Computed values

tetragonal Cs₂TiWN₄ (space group I4̄) by PBEsol0+SOC (remark: without LO-TO splitting) → ω_max(Γ) 1139 cm⁻¹
cubic FeMo (space group Pm3̄m) by DFT-PBEsol → calculated energy gap 0.0 eV
rhombohedral Nb₅V₂ (space group R3̄m) by OFR2 → mean density of states in a window of roughly ±0.2 eV centred on EF 1.517 states/eV per atom
cubic LiMgPdPb (space group F4̄3m) by MACE-MPA-0 (machine-learned potential) → lowest optical-branch frequency at the BZ center (negative for an imaginary mode) 100.5 cm⁻¹
hexagonal TaWIr₆ (space group P6̄m2), -2% (0001) biaxial strain by BEEF-vdW → mean density of states in a window of roughly ±0.2 eV centred on EF 0.505 states/eV per atom, strain energy Es 26.98 meV per atom, average in-plane stress (tensile positive) -14.88 GPa
Co2NiAl3 (space group P4/mmm) by DFT-PBEsol → formation enthalpy -0.6 eV atom⁻¹
orthorhombic BaPd (space group Pnma) by AM05 (remark: doubtful: it includes the strain energy of another functional's geometry) → formation enthalpy -0.4 eV atom⁻¹
NiAl4 (space group I4/m), +2.4% biaxial strain in the (001) plane, other dimensions held by DFT-HSE06 → mean density of states in a window of roughly ±0.2 eV centred on EF 0.342 states/eV per atom, strain energy Es 11.98 meV per atom, average in-plane stress (tensile positive) 5.338 GPa
orthorhombic Hf₃NbO₈ (space group Cmmm), +1% [001] uniaxial strain by DFT-PBEsol → volume 11 Å3/atom
hexagonal CsHgNO₃Cl₂ (space group P6₃/mmc), biaxially strained by +1% in the (101̄0) plane, cell otherwise fixed by DFT-PBEsol → calculated minimum direct band gap 2.850 eV [expt.: unstrained CsHgNO3Cl2 (P63/mmc): band gap 3.1 eV]
WSCl4 (space group P-1) by HSE06+D3(BJ) → calculated energy gap 2.8 eV
tetragonal BaPtCdGa₂ (space group I4̄m2) by PET-OMat-S (machine-learned potential) → formation enthalpy -0.5 eV atom⁻¹
Rh5Co (space group P-3m1) by DFT-r2SCAN → mean density of states in a window of roughly ±0.2 eV centred on EF 1.182 states/eV per atom, degree of spin polarisation around EF -13.58 %, maximum site-projected spin moment 2.166 μ_B
orthorhombic TiIr₂ (space group Pnma) by DFT-r2SCAN → transverse acoustic velocity vT in polycrystalline form 2.987 km s⁻¹, Debye temperature from elastic constants 405.9 K
tetragonal Lu₄CGa₂ (space group I4/mmm) by SevenNet-0 (machine-learned potential) → C11 134.1 GPa, C12 31.62 GPa, C13 31.97 GPa, C33 88.69 GPa, C44 -0.17 GPa
Cd4S3Se (space group Pm), +1.5% shear strain between [100] and [001] by DFT-HSE06 → conduction-band effective mass 0.15 m0
orthorhombic MgCd₃S₃Se (space group Pmmm) by DFT-PBEsol → volume 20 Å3/atom
hexagonal Ba₂SrI₆ (space group P6̄2m) by DFT-r2SCAN → volume 41 Å3/atom
monoclinic AgCu (space group P2₁/m), +0.75% [001] uniaxial strain by MACE-MPA-0 (machine-learned potential) → strain energy Es 0.202 meV per atom, uniaxial stress σ (positive in tension) 0.565 GPa
Ti6C3S2 (space group C2/m), +2% biaxial strain in the (100) plane, other dimensions held by HSEsol → calculated energy gap 0.0 eV
WMo2CrC4 (space group Cm) by DFT-r2SCAN → formation enthalpy -0.1 eV atom⁻¹
trigonal TaNbHf₂Se₆Te₂ (space group P3m1) by PET-OMAD-S (machine-learned potential) (remark: doubtful: it includes the strain energy of another functional's geometry) → formation enthalpy -0.9 eV atom⁻¹
tetragonal LaPtBiO (space group P4/nmm) by MACE-MPA-0 (machine-learned potential) (remark: doubtful: it relaxed to a cell whose proportions differ from the given one's by over 8%) → G_Hill 13.49 GPa, E_VRH 36.76 GPa, C11 85.15 GPa, C12 48.23 GPa, C13 45.00 GPa, C33 38.34 GPa
trigonal ZrMoSi₂C₄ (space group P3m1), ordering with P3m1 symmetry, 10% of pairs unlike by DFT-HSE06 (remark: doubtful: it includes the strain energy of another functional's geometry) → formation enthalpy 0.1 eV atom⁻¹
rhombohedral ScIn₂BN₄ (space group R3m) by PET-MAD-S 1.6 (machine-learned potential) (remark: without LO-TO splitting) → ω_max(Γ) 1186 cm⁻¹
BaSrPb (space group P4/nmm) by N12 → incompressibility 19 GPa
tetragonal Pb₂HfSnO₆ (space group P4/mmm) by DD-r²SCANH → calculated energy gap 4.0 eV
FeWO4 (space group P-1) by PBEsol+DMFT → largest persistent d-electron local moment in the paramagnet 3.787 μ_B, largest instantaneous d-shell magnetic moment 3.819 μ_B
tetragonal BaLa₅Se₈ (space group I4̄) by SevenNet-0 (machine-learned potential) → incompressibility 60 GPa
rhombohedral ZrMoCN (space group R3m) by WC → mean density of states in a window of roughly ±0.2 eV centred on EF 0.385 states/eV per atom, average electron speed at the Fermi level 4.847 10⁵ m/s
Ni3Au2AgBi2 (space group Amm2) by DFT-HSE06 → mean density of states in a window of roughly ±0.2 eV centred on EF 0.347 states/eV per atom
cubic Mn₃Ge (space group Pm3̄m), applied [001]–[110] shear of +4.5% by DFT-PBEsol → mean density of states in a window of roughly ±0.2 eV centred on EF 1.135 states/eV per atom, average electron speed at the Fermi level 1.828 10⁵ m/s, degree of spin polarisation around EF 62.26 %, maximum site-projected spin moment 1.668 μ_B, strain energy Es 10.38 meV per atom, shearing stress 6.306 GPa [expt.: unstrained Mn3Ge (hexagonal, P63/mmc): ordered moment 2 μB (for Mn, neutron diffraction)]